Computed values

Hf₂TiS₅Se, neutral Se-on-S antisite (site 2 of 5) in a sheet, 27-atom cell by r2SCAN -> height between the outermost atoms 3.163 Å, mean outward shift of the defect site's first shell of neighbours 0.015 Å, largest shift of a host atom 0.022 Å
orthorhombic Na₂Pd₃O₄ [Immm], neutral vacant Na site, 36-atom cell, from the pure elements by PBEsol -> defect formation energy 2.0 eV
monoclinic SrCa₅S₆ [C2/m], S-site Sb (site 1 of 2), 1 in 18 by r²SCAN+D3(BJ) -> net spin moment of the cell 1 μB, largest spin moment on one atom 0.459 μB
tetragonal Sc₅ZrIn₄ [P4/mmm], (110) surface, 7.0 Å film by vdW-DF3-opt1 (remark: doubtful: it includes the strain energy of another functional's geometry) -> surface energy 1.3 J/m2
monoclinic SrCa₅Zn₆ [C2/m], neutral vacant Zn site (next to 7 Ca, 1 Sr and 6 Zn), 36-atom cell, from the pure elements by GAM (remark: doubtful: it includes the strain energy of another functional's geometry) -> defect formation energy 1.0 eV
Mn2Al3Si2 [Cm], (010) surface, 6.0 Å film by PBEsol -> mean distance to the nearest neighbour 2.429 Å, distance between the film's outermost nuclei 5.204 Å, shortest distance between two atoms 2.367 Å
Cu3AsS4 [Pmn21] by r²SCAN+SOC -> calculated widest gap near the Fermi level 0.975 eV, calculated gap between filled and empty levels 0.148 eV; vs measured: band gap 1.24 eV
monoclinic HgZn₂SSe₂ [Cm] by r2SCAN -> volume 24 Å³/atom
KRb2TiCl6 [R-3] by PBEsol -> volume 29 Å³/atom
ZrIrSn [P-62c], In substituting for Sn, 1 in 12 by SevenNet-0 (machine-learned potential) -> substitution energy 0.4 eV
orthorhombic Hf₂TaAg [Ama2] by BEEF-vdW -> calculated band gap 0.0 eV
orthorhombic Sc₄FeCo₃ [Fmmm] by r2SCAN -> volume 15 Å³/atom
orthorhombic Zn₂SSe [Pmc2₁], neutral vacant Zn site (site 1 of 4), 32-atom cell by PBEsol+D3(BJ) (remark: doubtful: the moment doesn't fit the electron count, so bands are partly filled on this k-mesh) -> net spin moment of the cell 1.048 μB, largest spin moment on one atom 0.256 μB
rhombohedral Sr₂AsI [R-3m], (11-20) surface, 18.2 Å film by LDA (remark: doubtful: it includes the strain energy of another functional's geometry) -> surface energy 0.7 J/m2
CaInO2Cl [C2/m], (100) surface, 10.8 Å film by HSE06 -> ionization energy 7.3 eV
tetragonal Y₄AgZn [P4/mmm], (110) surface, 7.5 Å film by LDA (remark: doubtful: it includes the strain energy of another functional's geometry) -> surface energy 1.1 J/m2
triclinic In₅Ga₂AsSb₆ [P1] by PBEsol -> calculated gap between filled and empty levels 0.000 eV
hexagonal molybdenum mononitride [P6₃/mmc], Mo-site Gd (site 1 of 2), 1 in 16 by PBEsol -> substitution energy -1.0 eV
hexagonal Al₆Sb₅As [P-62m] by r2SCAN -> energy of formation 0.0 eV/atom
tetragonal WRu₂Ga [P4/mmm], (110) surface, 4.2 Å film by PBEsol -> work function 4.9 eV
tetragonal LiMnPt₂Sn₂ [P-4m2] by r2SCAN -> net moment 0.7 μB/atom
tetragonal Ta₃WMo₂ [P4/mmm], (101) surface, 9.1 Å film by r2SCAN -> mean distance to the nearest neighbour 2.690 Å, distance between the film's outermost nuclei 7.771 Å, shortest distance between two atoms 2.646 Å
rhombohedral CoCu [R-3m], (0001) surface, 16.4 Å film by PBEsol -> net moment 0.8 μB/atom
monoclinic Hf₃Ni₂Si₄ [C2/m] by r²SCAN+rVV10 -> density of states within about 0.4 eV of the Fermi level 0.340 states/eV per atom
tetragonal TiSiSb [P4/nmm], (100) surface, 7.2 Å film by vdW-DF-cx -> calculated band gap 0.0 eV
tetragonal Pt₅Ni₄Cu [P4/mmm] by PBEsol (remark: without LO-TO splitting) -> top optical phonon 250 cm-1
triclinic Y₆Ge₂SbSe₃ [P-1], neutral Sb-on-Se antisite (site 1 of 2), 36-atom cell by HSE06 -> density of states within about 0.4 eV of the Fermi level 0.141 states/eV per atom
OsAl [Pm-3m] by HSE06 -> density of states within about 0.2 eV of the Fermi level 0.560 states/eV per atom, mean Fermi velocity 8.009 10⁵ m/s
monoclinic TaNbNi₂Al₄ [Cm], Ta-site W, 1 in 4 by HSE06 -> substitution energy 0.2 eV
trigonal In₅AlP₂As₄ [P3m1], neutral vacant As site (site 4 of 4), 48-atom cell by PBEsol (remark: doubtful: the moment doesn't fit the electron count, so bands are partly filled on this k-mesh) -> net spin moment of the cell 0.556 μB, largest spin moment on one atom 0.048 μB
hexagonal Ti₆RuAlC₄ [P-6m2], neutral vacant C site (site 2 of 2), 48-atom cell by r2SCAN -> mean outward shift of the defect site's first shell of neighbours 0.077 Å, largest shift of a host atom 0.095 Å
hexagonal Rh₂Al₅ [P6₃/mmc], Al-site Si (next to 8 Al and 4 Rh), 1 in 20 by PBEsol -> substitution energy 0.6 eV